Simulation summary

- NaLaCo2O5 [Pnma]: r2SCAN+U enthalpy of formation -2.06 eV atom⁻¹
- monoclinic Hf7PdGe16O48 [P2]: r²SCAN enthalpy of formation -2.26 eV atom⁻¹
- monoclinic zinc beryllium telluride Zn3BeTe4 [P2_1/m]: r2SCAN+rVV10 enthalpy of formation -0.45 eV atom⁻¹
- triclinic Zn2FeRuP4O14 [P-1]: r2SCAN+rVV10 enthalpy of formation -2.02 eV atom⁻¹
- triclinic Ba7Sb2Te4 [P1]: r2SCAN+rVV10 enthalpy of formation -1.73 eV atom⁻¹
- triclinic Fe15LuGdSi15O48 [P1]: r2SCAN+U enthalpy of formation -2.55 eV atom⁻¹
- CsRb2Cu3V2O8 [R-3m]: r²SCAN enthalpy of formation -1.92 eV atom⁻¹
- V2O5 [I4/m]: r²SCAN enthalpy of formation -2.44 eV atom⁻¹ [observed: V2O5 (Pmmn): formation enthalpy -1551 kJ/mol (powder, 298 K, standard enthalpy quoted from the CRC Handbook)]
- rhombohedral BiPb2NaSe2S2 [R-3m]: r2SCAN+rVV10 enthalpy of formation -0.76 eV atom⁻¹
- orthorhombic iron gold boride Fe8AuB8 [Pmmn]: r²SCAN enthalpy of formation -0.22 eV atom⁻¹
- tetragonal Ga2CaSiAs4 [I-42m]: r²SCAN enthalpy of formation -0.44 eV atom⁻¹
- RbAl9Ti2O18 [P-3m1]: r²SCAN enthalpy of formation -3.17 eV atom⁻¹